rutile-type CrO₂ by B3LYP -> cell length a 4.412 Å, lattice constant c 2.941 Å [measured: a = 4.41 Å]
cubic Ag₂MoO₄ by revPBE -> theoretical electronic band gap 2.04 eV [measured: optical gap = 3.38 eV (the highest of five samples, the lowest being 3.30 eV, at an unstated temperature, by diffuse reflectance, on a powder)]